We ran r2SCAN meta-GGA on MnPtO4 (space group I41md) (remark: not the ground state; without LO-TO splitting) and found that its ω_max(Γ) is 803 cm^-1.
When Pt3Au2 (space group P-3m1) (+3% isotropic strain within the (11-20) plane) is calculated with r2SCAN meta-GGA (remark: without LO-TO splitting), the ω_max(Γ) is 132 cm^-1.
We ran vdW-DF3-opt2 on InSiS3 (space group P-31m) (+1% isotropic strain within the (0001) plane) (remark: without LO-TO splitting) and found that its ω_max(Γ) is 563 cm^-1.
When TaZr2MoP4 (space group Pmm2) is calculated with PET-OMat-S (machine-learned potential) (remark: without LO-TO splitting), the ω_max(Γ) is 379 cm^-1.
When V10AgAu (space group C2/m) is calculated with MACE-MPA-0 (machine-learned potential) (remark: without LO-TO splitting), the ω_max(Γ) is 247 cm^-1.
We ran GGA-PBEsol on Na2CdGeS4 (space group I-4) (remark: without LO-TO splitting) and found that its ω_max(Γ) is 382 cm^-1.
We ran PET-MAD-S 1.6 (machine-learned potential) on HfNbTa2Ge2 (space group Cmcm) (at 10 GPa) (remark: without LO-TO splitting) and found that its ω_max(Γ) is 288 cm^-1.
When HfV3N4 (space group I4/mmm) is calculated with GFN1-xTB (tight binding) (remark: without LO-TO splitting), the ω_max(Γ) is 634 cm^-1.
When TaSiBi (space group P4/nmm) is calculated with PET-OMAD-S (machine-learned potential) (remark: without LO-TO splitting), the ω_max(Γ) is 344 cm^-1.
When HgGa4P4Se (space group R3m) (+1.5% isotropic strain within the (0001) plane) is calculated with r2SCAN meta-GGA (remark: without LO-TO splitting), the ω_max(Γ) is 373 cm^-1.
We ran GGA-PBEsol on Nb3Se2 (space group R-3m) (remark: without LO-TO splitting) and found that its ω_max(Γ) is 275 cm^-1.
When LaTaO4 (space group C2/c) is calculated with r2SCAN meta-GGA (remark: without LO-TO splitting), the ω_max(Γ) is 803 cm^-1. In experiments on LaTaO4 (P21/c), the highest zone-centre phonon is 832 cm⁻¹ (polycrystal, 97.5% dense, infrared reflectivity fit).
We ran B3LYP on CaY2F8 (space group C2/m) (remark: without LO-TO splitting) and found that its ω_max(Γ) is 516 cm^-1.
We ran SevenNet-l3i5 (machine-learned potential) on Cu3Rh2Pt (space group P3m1) (remark: without LO-TO splitting) and found that its ω_max(Γ) is 266 cm^-1.
We ran HSE06 hybrid DFT on Mg4ZnCd3Ga4 (space group P-43m) (remark: without LO-TO splitting) and found that its ω_max(Γ) is 234 cm^-1.
We ran r2SCAN meta-GGA on ordered MgS0.4Se0.6 (space group Imm2) (remark: without LO-TO splitting) and found that its ω_max(Γ) is 368 cm^-1.
When Sc2NbSiO7 (space group Cm) is calculated with GGA-PBEsol (remark: without LO-TO splitting), the ω_max(Γ) is 984 cm^-1.
We ran rigid-ion Morse (force field) on BaSr2Mg2O5 (space group C2/m) (remark: without LO-TO splitting) and found that its ω_max(Γ) is 539 cm^-1.
When Sc3Cu2Zn (space group P4/mmm) (uniaxial strain ∥ [110]: +1%) is calculated with DFT-LDA (remark: without LO-TO splitting), the ω_max(Γ) is 242 cm^-1.
When WZnAl2 (space group I-4m2) is calculated with HISS (remark: without LO-TO splitting), the ω_max(Γ) is 369 cm^-1.
When Li5H4F (space group C2/m) is calculated with PET-MAD-S 1.6 (machine-learned potential) (remark: without LO-TO splitting), the ω_max(Γ) is 1093 cm^-1.
When K6O2Te (space group P-31m) (at the lattice parameters of K6O2Se) is calculated with r2SCAN meta-GGA (remark: without LO-TO splitting), the ω_max(Γ) is 328 cm^-1.
We ran HSE06 hybrid DFT on PtZn2Ge (space group P63/mmc) (remark: without LO-TO splitting) and found that its ω_max(Γ) is 216 cm^-1.
When Sr6SnPbNF (space group F-43m) (on the lattice of Ca6SnPbNF) is calculated with GGA-PBEsol (remark: without LO-TO splitting), the ω_max(Γ) is 461 cm^-1.